DFT results

compound & space group & case & measured & method & remark & result \\
\hline
3R-MoSe2 & R3m & - & MoSe2 (P63/mmc): electron mobility = 15 cm²/(V s) (298 K, n-type), electron mobility = 175 cm²/(V s) (single crystal, in the basal plane, 295 K, Hall mobility, Hall effect) & PBEsol on HSE06 bands + spin-orbit coupling & - & isotropically averaged electron mobility μ$_{e}$ at room temperature 150.9 cm²/(V s); electron mobility perpendicular to the c axis at room temperature 138.1 cm²/(V s); electron mobility μ$_{e}$ in the c direction at room temperature 176.6 cm²/(V s); average electron mobility in the strained plane at room temperature 138.1 cm²/(V s); 300 K electron mobility, perpendicular to the plane of strain 176.6 cm²/(V s); direction-averaged hole drift mobility at room temperature 190.4 cm²/(V s) \\
rhombohedral AlGaP$_{2}$ & R3m, rhombohedral & (0001) in-plane biaxial strain of -0.75% & - & PBEsol on HSE06 bands + spin-orbit coupling & - & isotropically averaged electron mobility μ$_{e}$ at room temperature 332.4 cm²/(V s); average electron mobility in the strained plane at room temperature 284.1 cm²/(V s); 300 K electron mobility, perpendicular to the plane of strain 428.9 cm²/(V s); hole mobility at room temperature averaged over directions in the strained plane 256.6 cm²/(V s) \\
cubic PtZrGe & F-43m, cubic & at 3 GPa & - & PBEsol on HSE06 bands + spin-orbit coupling & - & isotropically averaged electron mobility μ$_{e}$ at room temperature 67.49 cm²/(V s); direction-averaged hole drift mobility at room temperature 185.0 cm²/(V s) \\
LiYSe2 & P3m1 & - & - & PBEsol on HSE06 bands + spin-orbit coupling & - & isotropically averaged electron mobility μ$_{e}$ at room temperature 13.27 cm²/(V s); electron mobility perpendicular to the c axis at room temperature 19.06 cm²/(V s); electron mobility μ$_{e}$ in the c direction at room temperature 1.703 cm²/(V s); direction-averaged hole drift mobility at room temperature 36.22 cm²/(V s); basal-plane hole mobility at room temperature 47.21 cm²/(V s); mobility of holes in the c direction at room temperature 14.24 cm²/(V s) \\
trigonal ZnMg$_{2}$As$_{2}$ & P3m1, trigonal & - & - & PBEsol on HSE06 bands + spin-orbit coupling & - & isotropically averaged electron mobility μ$_{e}$ at room temperature 275.4 cm²/(V s); electron mobility perpendicular to the c axis at room temperature 268.8 cm²/(V s); electron mobility μ$_{e}$ in the c direction at room temperature 288.7 cm²/(V s); direction-averaged hole drift mobility at room temperature 114.5 cm²/(V s); basal-plane hole mobility at room temperature 57.12 cm²/(V s); mobility of holes in the c direction at room temperature 229.4 cm²/(V s) \\
rhombohedral CdMgS$_{2}$ & R3m, rhombohedral & - & - & PBEsol on HSE06 bands + spin-orbit coupling & doubtful & isotropically averaged electron mobility μ$_{e}$ at room temperature 283.2 cm²/(V s); electron mobility perpendicular to the c axis at room temperature 287.1 cm²/(V s); electron mobility μ$_{e}$ in the c direction at room temperature 275.4 cm²/(V s); average electron mobility in the strained plane at room temperature 287.1 cm²/(V s); 300 K electron mobility, perpendicular to the plane of strain 275.4 cm²/(V s); direction-averaged hole drift mobility at room temperature 19.49 cm²/(V s) \\
KGeAs & R3m & - & - & PBEsol on HSE06 bands + spin-orbit coupling & - & isotropically averaged electron mobility μ$_{e}$ at room temperature 1431 cm²/(V s); electron mobility perpendicular to the c axis at room temperature 1737 cm²/(V s); electron mobility μ$_{e}$ in the c direction at room temperature 818.7 cm²/(V s); direction-averaged hole drift mobility at room temperature 116.0 cm²/(V s); basal-plane hole mobility at room temperature 41.97 cm²/(V s); mobility of holes in the c direction at room temperature 264.0 cm²/(V s) \\
GaAl2P3 & I-4m2 & - & - & PBEsol on HSE06 bands + spin-orbit coupling & - & isotropically averaged electron mobility μ$_{e}$ at room temperature 437.0 cm²/(V s); electron mobility perpendicular to the c axis at room temperature 411.4 cm²/(V s); electron mobility μ$_{e}$ in the c direction at room temperature 488.3 cm²/(V s); μ$_{n}$ (∥ stress, 300 K) 488.3 cm²/(V s); average electron mobility perpendicular to the stress at room temperature 411.4 cm²/(V s); direction-averaged hole drift mobility at room temperature 135.8 cm²/(V s) \\
monoclinic AlBN$_{2}$ & Pc, monoclinic & uniaxial strain ∥ [001]: +0.5% & - & PBEsol on HSE06 bands + spin-orbit coupling & - & isotropically averaged electron mobility μ$_{e}$ at room temperature 230.7 cm²/(V s); μ$_{n}$ (∥ stress, 300 K) 303.1 cm²/(V s); average electron mobility perpendicular to the stress at room temperature 194.5 cm²/(V s) \\
ZnSiN2 & R-3m & -0.5% uniaxial strain along [11-20] & - & PBEsol on HSE06 bands + spin-orbit coupling & - & isotropically averaged electron mobility μ$_{e}$ at room temperature 135.8 cm²/(V s); μ$_{n}$ (∥ stress, 300 K) 126.5 cm²/(V s); average electron mobility perpendicular to the stress at room temperature 140.4 cm²/(V s) \\
orthorhombic GaBNP & Pmc2$_{1}$, orthorhombic & uniaxial strain ∥ [100]: -1.2% & - & PBEsol on HSE06 bands + spin-orbit coupling & - & isotropically averaged electron mobility μ$_{e}$ at room temperature 374.8 cm²/(V s); μ$_{n}$ (∥ stress, 300 K) 262.7 cm²/(V s); average electron mobility perpendicular to the stress at room temperature 430.8 cm²/(V s); direction-averaged hole drift mobility at room temperature 190.8 cm²/(V s); hole mobility parallel to the applied stress at room temperature 442.4 cm²/(V s); average hole mobility perpendicular to the stress at room temperature 65.00 cm²/(V s) \\
rutile tin dioxide & - & (110) in-plane biaxial strain of +1.2% & unstrained SnO2 (rutile, P42/mnm): electron mobility = 240 cm²/(V s) (single crystal, 300 K, Hall mobility) & PBEsol on HSE06 bands + spin-orbit coupling & - & isotropically averaged electron mobility μ$_{e}$ at room temperature 409.1 cm²/(V s); average electron mobility in the strained plane at room temperature 434.4 cm²/(V s); 300 K electron mobility, perpendicular to the plane of strain 358.6 cm²/(V s) \\
trigonal Sr$_{3}$S$_{2}$Te & P-3m1, trigonal & - & - & PBEsol on HSE06 bands + spin-orbit coupling & - & isotropically averaged electron mobility μ$_{e}$ at room temperature 53.96 cm²/(V s); electron mobility perpendicular to the c axis at room temperature 54.54 cm²/(V s); electron mobility μ$_{e}$ in the c direction at room temperature 52.79 cm²/(V s) \\
rhombohedral germanium carbide & R-3m, rhombohedral & - & - & PBEsol on HSE06 bands + spin-orbit coupling & doubtful & isotropically averaged electron mobility μ$_{e}$ at room temperature 499.3 cm²/(V s); electron mobility μ$_{e}$ in the c direction at room temperature 649.0 cm²/(V s); average electron mobility in the strained plane at room temperature 536.7 cm²/(V s); direction-averaged hole drift mobility at room temperature 562.1 cm²/(V s); basal-plane hole mobility at room temperature 787.3 cm²/(V s); mobility of holes in the c direction at room temperature 111.7 cm²/(V s) \\
tetragonal Sr$_{2}$SSe & P4/mmm, tetragonal & - & - & PBEsol on HSE06 bands + spin-orbit coupling & - & isotropically averaged electron mobility μ$_{e}$ at room temperature 48.10 cm²/(V s); electron mobility perpendicular to the c axis at room temperature 49.38 cm²/(V s); electron mobility μ$_{e}$ in the c direction at room temperature 45.52 cm²/(V s) \\
CaMg2N2 & P-3m1 & -0.75% uniaxial strain along [0001] & - & PBEsol on HSE06 bands + spin-orbit coupling & - & isotropically averaged electron mobility μ$_{e}$ at room temperature 361.2 cm²/(V s); μ$_{n}$ (∥ stress, 300 K) 420.8 cm²/(V s); average electron mobility perpendicular to the stress at room temperature 331.5 cm²/(V s) \\
tetragonal SnSiGe$_{2}$ & P-4m2, tetragonal & - & - & PBEsol on HSE06 bands + spin-orbit coupling & - & isotropically averaged electron mobility μ$_{e}$ at room temperature 3220 cm²/(V s); electron mobility perpendicular to the c axis at room temperature 2932 cm²/(V s); electron mobility μ$_{e}$ in the c direction at room temperature 3796 cm²/(V s); average electron mobility in the strained plane at room temperature 2932 cm²/(V s); 300 K electron mobility, perpendicular to the plane of strain 3796 cm²/(V s); direction-averaged hole drift mobility at room temperature 3155 cm²/(V s) \\
orthorhombic tin monosulfide & Pnma, orthorhombic & uniaxial strain ∥ [001]: +2.4% & SnS (Pnma): electron mobility = 8.3 cm²/(V s) (polycrystal, n-type, grain-boundary scattering present); unstrained SnS (Pnma): hole mobility = 90 cm²/(V s) (295 K) & PBEsol on HSE06 bands + spin-orbit coupling & - & isotropically averaged electron mobility μ$_{e}$ at room temperature 349.8 cm²/(V s); μ$_{n}$ (∥ stress, 300 K) 349.2 cm²/(V s); average electron mobility perpendicular to the stress at room temperature 350.1 cm²/(V s); direction-averaged hole drift mobility at room temperature 173.5 cm²/(V s); hole mobility parallel to the applied stress at room temperature 211.5 cm²/(V s); average hole mobility perpendicular to the stress at room temperature 154.6 cm²/(V s) \\
orthorhombic GaSc$_{3}$N$_{4}$ & Cmmm, orthorhombic & (010) in-plane biaxial strain of -0.5% & - & PBEsol on HSE06 bands + spin-orbit coupling & - & isotropically averaged electron mobility μ$_{e}$ at room temperature 406.0 cm²/(V s); average electron mobility in the strained plane at room temperature 565.8 cm²/(V s); 300 K electron mobility, perpendicular to the plane of strain 86.45 cm²/(V s); direction-averaged hole drift mobility at room temperature 195.9 cm²/(V s); hole mobility at room temperature averaged over directions in the strained plane 242.6 cm²/(V s); hole mobility μ$_{⊥}$ at room temperature (perpendicular to the strain plane) 102.6 cm²/(V s) \\
rhombohedral SnKSb & R3m, rhombohedral & - & - & PBEsol on HSE06 bands + spin-orbit coupling & - & isotropically averaged electron mobility μ$_{e}$ at room temperature 497.7 cm²/(V s); electron mobility perpendicular to the c axis at room temperature 617.6 cm²/(V s); electron mobility μ$_{e}$ in the c direction at room temperature 258.1 cm²/(V s); direction-averaged hole drift mobility at room temperature 268.3 cm²/(V s); basal-plane hole mobility at room temperature 155.9 cm²/(V s); mobility of holes in the c direction at room temperature 493.1 cm²/(V s) \\
cubic magnesium silicide & Fm-3m, cubic & - & electron mobility = 405 cm²/(V s) (300 K, Hall mobility), hole mobility = 65 cm²/(V s) (300 K, Hall mobility) & PBEsol on HSE06 bands + spin-orbit coupling & - & isotropically averaged electron mobility μ$_{e}$ at room temperature 548.5 cm²/(V s); direction-averaged hole drift mobility at room temperature 165.3 cm²/(V s) \\
rhombohedral GaSiP & R3m, rhombohedral & - & - & PBEsol on HSE06 bands + spin-orbit coupling & - & isotropically averaged electron mobility μ$_{e}$ at room temperature 158.5 cm²/(V s); electron mobility perpendicular to the c axis at room temperature 211.8 cm²/(V s); electron mobility μ$_{e}$ in the c direction at room temperature 51.93 cm²/(V s); direction-averaged hole drift mobility at room temperature 389.1 cm²/(V s); basal-plane hole mobility at room temperature 455.6 cm²/(V s); mobility of holes in the c direction at room temperature 255.9 cm²/(V s) \\
trigonal Zn$_{2}$NaCsP$_{2}$ & P-3m1, trigonal & - & - & PBEsol on HSE06 bands + spin-orbit coupling & - & isotropically averaged electron mobility μ$_{e}$ at room temperature 70.70 cm²/(V s); electron mobility perpendicular to the c axis at room temperature 85.74 cm²/(V s); electron mobility μ$_{e}$ in the c direction at room temperature 40.62 cm²/(V s); direction-averaged hole drift mobility at room temperature 51.16 cm²/(V s); basal-plane hole mobility at room temperature 74.96 cm²/(V s); mobility of holes in the c direction at room temperature 3.567 cm²/(V s) \\
NaSnP & R3m & - & - & PBEsol on HSE06 bands + spin-orbit coupling & - & isotropically averaged electron mobility μ$_{e}$ at room temperature 203.1 cm²/(V s); electron mobility perpendicular to the c axis at room temperature 231.2 cm²/(V s); electron mobility μ$_{e}$ in the c direction at room temperature 146.9 cm²/(V s); direction-averaged hole drift mobility at room temperature 24.30 cm²/(V s); basal-plane hole mobility at room temperature 6.218 cm²/(V s); mobility of holes in the c direction at room temperature 60.47 cm²/(V s) \\